At the LAK level, cubic Laves phase HoRh2 shows a cell parameter a of 7.586 Å. When HoRh2 (Fd-3m) is measured, a = 7.426 Å (C15 Cu2Mg type). At the DFT (LDA) level, gamma-CuI in F-43m shows a cell parameter a of 5.864 Å. Measurements on it find a = 6.043 Å (sphalerite, 298 K). According to DFT-PBEsol, zircon-type YAsO4 in I41/amd has a cell parameter a of 7.051 Å and a c-axis length of 6.273 Å. In the lab, it shows a = 7.039, c = 6.272 Å (chernovite, single crystal). According to DFT-PBEsol, zincblende MgS has a cell parameter a of 5.652 Å. In experiments on it, a = 5.62 Å (zincblende). According to MS2, normal spinel MgAl2O4 has a cell parameter a of 8.079 Å. Measurements on MgAl2O4 (Fd-3m) find a = 8.083 Å (spinel, inversion 0.07). At the vdW-DF-cx level, double perovskite Ba2MgWO6 in Fm-3m shows a cell parameter a of 8.089 Å. Experiment gives it a = 8.101 Å (single crystal, 100 K, single-crystal X-ray diffraction). At the DFT-PBEsol level, rock-salt ThC in Fm-3m shows a cell parameter a of 5.298 Å. In the lab, it shows a = 5.322 Å (B1). According to rev-vdW-DF2, TlSe-type TlS has a cell parameter a of 7.800 Å and a c-axis length of 6.909 Å. As measured, it has a = 7.79, c = 6.8 Å (TlSe type (B37), tetragonal, X-ray diffraction).